* tetra-auricupride (AuCu), +1% (001) biaxial strain: r2SCAN meta-GGA density of states within about 0.2 eV of the Fermi level 0.289 states/eV per atom, mean Fermi velocity 11.99 10⁵ m/s, Drude plasma energy (mean over directions) 8.916 eV, Drude plasma energy (in the basal plane) 9.062 eV, Drude plasma energy (along c) 8.616 eV, resistivity times mean free path, ρλ (mean over directions) 7.812 10⁻¹⁶ Ω m²
* Rb$_2$SiF$_6$ (space group No. 225): DFT (PBE) calculated band gap 6.96 eV
* InAl$_3$P$_4$ (space group No. 115): DFT (PBEsol) (remark: without LO-TO splitting) highest zone-center phonon 450 cm⁻¹
* BaPb$_3$Se$_4$ (space group No. 221): PET-OMAD-S (machine-learned potential) bulk modulus 46 GPa
* rhombohedral Al$_4$C$_3$ (space group No. 166), +0.75% strain applied along the [0001] axis: DFT-LDA energy relative to the unstrained cell 0.696 meV/atom, uniaxial stress, positive in tension 2.746 GPa
* BN (space group No. 42): GW (G0W0 from PBEsol) calculated smallest direct gap 6.232 eV; vs experiment: BN (hexagonal (h-BN), P63/mmc): smallest direct gap = 6.4 eV (film, 300 K, photocurrent spectroscopy)
* K2Te (space group Fm-3m), at 1.5 GPa: PET-OMat-S (machine-learned potential) volume 42.4 Å³ per atom; vs experiment: K2Te (Fm-3m) at ambient pressure: volume = 46.50 Å³/atom (diffraction)
* In$_2$ScN$_3$ (space group No. 164): mBJ calculated smallest direct gap 2.273 eV